Calculations on CsTeSe3 in P21/c with r²SCAN+rVV10 yield a volume per atom of 33.5 Å^3/atom.

With r²SCAN+rVV10, we obtain for TaSeS in P-3m1 an E_form of -1.04 eV per atom.

Calculations on ZrLuCN in #160 with r2SCAN yield a density of 9.19 g cm⁻³, an E_coh of 7.04 eV per atom and a DOS(EF) of 0.08 per eV per atom.

Calculations on CaRbSb in #129 with r²SCAN+rVV10 yield a density of 3.40 g cm⁻³, an E_compound − E_competing phases of -85 meV per atom and an E_coh of 2.94 eV per atom.

With r²SCAN+rVV10, we obtain for Pb3CaBr8 in #166 a net magnetic moment μ of 0.00 μB/atom.

With r2SCAN, we obtain for Ga7PtFeSc in #107 an E_form of -0.40 eV per atom.

Calculations on PbSc2Br4Cl4 in C2/m with rev-vdW-DF2 yield a net magnetic moment μ of 0.00 μB/atom.

Calculations on NiCr2S4 in C2/m with r2SCAN yield a conduction-band effective mass of 1.63 m0.

Calculations on Ag3Na2KP2 in #166 (temperature: 300) with Boltzmann equation in PET-MAD (on a structure that the potential relaxed and DFT didn't) yield a Λ50 at 300 K (phonon BTE, MLIP) of 5.8 nm.

Calculations on NbSe2Br2 in #12 with vdW-DF-cx yield a density of 5.40 g cm⁻³ and an E_compound − E_competing phases of -14 meV per atom.

Calculations on InCuLa in #189 with r2SCAN yield a r2SCAN plasma frequency of 2.56 eV, an electrical resistivity of a square nanowire 8 nm wide at 300 K (r2SCAN) of 63.6 μΩ-cm, an electrical resistivity due to phonon scattering at 77 K, calculated with Ziman's formula and the r2SCAN functional of 15.62 μΩ-cm, a r2SCAN relative temperature coefficient of the electron-phonon resistivity, d(ln ρ)/dT, at 300 K of 0.34 % per K, an electron mean free time in the Drude model at 300 K of 10.0 fs and a resistivity ratio of the least conductive to the most conductive direction at the r2SCAN level of 1.7.

Calculations on CsTaB6O12 in R-3 with r²SCAN+rVV10 yield a net magnetic moment μ of 0.00 μB/atom.

Calculations on In2SrP2 in #194 with HSE06 yield a calculated Eg of 1.02 eV.

Calculations on Nb3ScO6 in #182 with r2SCAN yield an εs of 15.0.

With r2SCAN, we obtain for AuAgBa in #187 a volume per atom of 28.9 Å^3/atom.

Calculations on CrLiSe2 in #141 with r2SCAN yield a largest atomic magnetic moment of 2.95 Bohr magnetons, a Js of 0.47 T, an absolute value of the spin polarization at EF of 100 % and a lowest energy among non-FM spin configurations, referenced to FM of 6 meV per magnetic atom.

With r2SCAN, we obtain for InBi2Te4I in #12 a density of 6.79 g cm⁻³, an E_compound − E_competing phases of 51 meV per atom and an E_coh of 2.49 eV per atom.

Calculations on eta-aluminium trifluoride with r²SCAN, of the electrons alone, at long wavelengths yield a linear birefringence of 0.000 and a refraction index of 1.300. In the lab, AlF3 (R-3c) shows a refractive index of 1.38 (at 589 nm).

With PBEsol, quasi-harmonic to first order, we obtain for Tc4LaCaSi4 in #123 an average linear thermal expansion coefficient at 300 K (PBEsol) of 6.0 10⁻⁶/K, a DFT-PBEsol average linear TEC in the range 300–1000 K of 6.5 10⁻⁶/K, a GGA-PBEsol mean Grüneisen coefficient at 300 K of 1.06 and a thermal pressure coefficient αK_T at 300 K (PBEsol) of 2.31 MPa/K.

With r²SCAN+rVV10, we obtain for LuSCl in #60 an E_form of -2.44 eV per atom.

With isotropic Eliashberg theory in PBEsol, we obtain for Al2ScLu in #225 an isotropic Eliashberg Tc of 0.0 K.

With r²SCAN+D4, we obtain for Li2BiCuI6 in R3 a net magnetic moment μ of 0.00 μB/atom.

Calculations on Zn2Na2Rb4O5 in #12 with r²SCAN+rVV10 yield a net magnetic moment μ of 0.00 μB/atom.

With HSE06, we obtain for hexagonal La2O2S in P-3m1 an E_form of -3.33 eV per atom. Experiment gives it a formation enthalpy of -1724 kJ/mol (powder, average of compiled experimental values).

Calculations on Mo2BaN4 in #182 with r2SCAN yield a volume per atom of 17.9 Å^3/atom.

Calculations on CdPtCa in #189 (wavelength: 633, thickness: 10) with r²SCAN, for the best-conducting or the mean polarisation yield an Epl of the lowest plasmon mode (best-conducting or average polarization) of 7.55 eV.

With r²SCAN+rVV10, we obtain for diindium pentatelluride(I) in #9 an E_form of -0.31 eV per atom. In experiments on In2Te5 (phase not stated), the formation enthalpy is -175.3 kJ/mol, or -0.2596 eV/atom (298.15 K).

With r²SCAN+rVV10, we obtain for In2PbS4 in #62 a volume per atom of 22.2 Å^3/atom. When it is measured, the volume is 22.13 Å³/atom (diffraction).

With r2SCAN, we obtain for cubic perovskite Rh3ScB a TD-DFT optical penetration depth δp at λ = 30.4 nm of 11.1 nm, a TD-DFT optical penetration depth δp at λ = 58.4 nm of 6.3 nm, a TDDFT reflectance at 30.4 nm of 2.2 % and a TDDFT reflectance at 58.4 nm of 16.3 %.

With r2SCAN, we obtain for dirubidium carbonate in #194 (remark: without LO-TO splitting) a highest-frequency Γ mode without LO–TO splitting of 1408 cm-1.

With r2SCAN, we obtain for Sc4SnN3 in P3m1 a net magnetic moment μ of 0.00 μB/atom.

With PBEsol, we obtain for MoLuC2 in #62 a direction-averaged CLTE (PBEsol, full QHA, T = 300 K) of 6.0 10⁻⁶/K and a magnitude ratio of negative to positive mode contributions to the CTE at 300 K (PBEsol) of 0.0 %.